compound  space group  experimental value  theory  volume [Å³ per atom]
cubic Na3Sb  Fm-3m  Na3Sb (P63/mmc): volume 29.48 Å³/atom (diffraction)  r2SCAN  25.8